{"compound": "MgO", "space_group": "Fm-3m", "system": "(110) surface, 14.9 Å film", "method": "DFT-PBE", "surface energy [J/m2]": 2.14, "experimental value": "MgO (Fm-3m): mean surface energy = 1.2 J/m² (298 K)"}
{"compound": "3C-AlN(110)", "system": "6.2-Å-thick slab", "method": "DFT (r2SCAN)", "electron affinity [eV]": 2.90, "experimental value": "AlN (phase not stated): electron affinity = 1.9 eV (clean surface, approximate)"}
{"compound": "α-PbO2-type GeO2(001)", "system": "9.7-Å-thick slab", "method": "r²SCAN+D3(BJ)", "remark": "doubtful: it includes the strain energy of another functional's geometry", "surface energy [J/m2]": 1.61}
{"compound": "AlGa3O6", "space_group": "Cm", "method": "HSE06@PBE", "calculated widest gap near the Fermi level [eV]": 4.491, "calculated gap between filled and empty levels [eV]": 4.491, "experimental value": "Al0.5Ga1.5O3 (alloy, monoclinic beta, C2/m): band gap = 5.15 eV (film, XPS energy loss onset)"}
{"compound": "Mo2WSi6(001)", "space_group": "C222", "system": "19.7-Å-thick slab", "method": "DFT (r2SCAN)", "work function [eV]": 4.15}
{"compound": "Ta2HfV2C5(010)", "space_group": "Imm2", "system": "8.8-Å-thick slab", "method": "DFT-PBE", "work function [eV]": 3.79}
{"compound": "Zn3CdP8", "space_group": "C222", "method": "PBE+D3", "hole mass (harmonic mean over directions) [m_e]": 0.254, "energy of mixing from CdP2 and ZnP2 in the I4122 structure [meV/atom]": 5.222}
{"compound": "GaLuO3", "space_group": "C2/m", "system": "neutral interstitial Ga, supercell of 30 atoms", "method": "DFT-PBEsol", "largest shift of a host atom [Å]": 1.306}